Calculated properties

formula, space group, system, method, remark, result, experimental value
ScPd6Sb, P4/mmm, -, DFT (PBEsol), -, E_form -0.65 eV/atom, -
tetragonal Au2InBi, P4/mmm, "under uniaxial strain of -2.25% in the [100] direction, other dimensions fixed", DFT (r2SCAN), -, mean density of states in a window of roughly ±0.2 eV centred on EF 0.402 states/eV per atom; avg. Fermi velocity vF 10.65 10⁵ m/s; uniaxial stress σ (positive in tension) -2.049 GPa, -
tetragonal Ba2Fe2O5, P4/mmm, -, DFT (PBEsol), not the ground state; doubtful, bulk modulus 122 GPa, -
orthorhombic PtPdHgIn, Pmmm, at 12 GPa, DFT (PBEsol), -, average volume per atom 16.1 A^3/atom, -
tetragonal Co4Pt5Cu, P4/mmm, +3% biaxial strain parallel to (001), DFT (PBEsol), -, length of lattice vector a 2.753 Å; unit-cell parameter c 17.53 Å; mass per unit volume 15.93 g/cm3; average nearest-neighbor distance ⟨dNN⟩ 2.607 Å; minimum first-shell coordination distance d_min of Pt 2.584 Å; maximum first-shell Pt–neighbour separation r_max 2.753 Å, -
orthorhombic LiAgAl2Sn2Se8, Imm2, +0.5% strain applied along the [001] axis, hybrid DFT (HSE06), -, lowest photon energy hν with α ≥ 10 μm⁻¹ 2.811 eV; reflectivity R(λ = 589 nm) 24.19 %; refractive index at 589 nm 2.879; imaginary part of the refractive index at 589 nm 0.379; refractive index at 193 nm 2.281; imaginary part of the refractive index at 193 nm 2.392, -
Al7N2P2Sb3, R3m, -, PET-OMat-S (machine-learned potential), -, lowest zone-centre optic mode frequency (negative when imaginary) 20.99 cm-1, -
Ga4Al3N7, R3m, -, DFT (PBEsol), -, average electron effective mass 0.34 m0, -
hexagonal Zr6FeAl2, P-62m, -, DFT (r2SCAN), -, average volume per atom 20.1 A^3/atom, volume = 20.29 Å³/atom (diffraction)
SbN9, R-3, at 0.5 GPa, r2SCAN+D3(BJ), -, computed min. direct gap 2.926 eV, -
hexagonal Xe, P63/mmc, -, r2SCAN+D3(BJ), -, average volume per atom 61.2 A^3/atom, -
rhombohedral PbZn4SSe4, R3m, -, MACE-MPA-0 (machine-learned potential), without LO-TO splitting, ω_max(Γ) 217 cm-1, -
cubic Cr4CoGaS8, F-43m, -, PBEsol+DMFT, -, maximum PM-phase persistent d-shell moment 2.972 μB; max. d-shell μ_inst 3.229 μB, -
Pd3Sn7, Im-3m, -, AM05, -, mean density of states in a window of roughly ±0.4 eV centred on EF 0.511 states/eV per atom, -
hexagonal SrPtAu4, P-6m2, lattice fixed to that of SrPtCu4, hybrid DFT (HSE06), -, computed energy gap 0.00 eV, -
Pt2NiSi3, R3m, -, SOGGA, -, mean density of states in a window of roughly ±0.2 eV centred on EF 0.391 states/eV per atom, -
LuNbO4, I41/amd, -, N12, -, E_form -3.03 eV/atom, -
trigonal Mn2Pt3Zn, P-3m1, -, PET-OMat-S (machine-learned potential), not the ground state; without LO-TO splitting, ω_max(Γ) 219 cm-1, -
tetragonal MnAlGe, I4mm, -, PBEsol+DMFT, -, maximum PM-phase persistent d-shell moment 0.108 μB; max. d-shell μ_inst 1.836 μB, -
monoclinic C6H2F4, P21/c, at 6 GPa, rVV10, -, computed min. direct gap 3.949 eV, -
hexagonal ordered Si0.5Ge0.5, P-6m2, -, evGW0@r2SCAN, -, computed min. direct gap 1.454 eV, -
trigonal CoNiV2As4, P-3m1, -, DFT (PBEsol), -, average volume per atom 14.2 A^3/atom, -
orthorhombic Fe3Ni, Cmmm, -, PBEsol+SOC, -, net magnetic moment μ 2.01 μB/atom, -
monoclinic C4H8Cl2N8Zn, P21/c, at 3 GPa, rVV10, -, computed energy gap 4.20 eV, -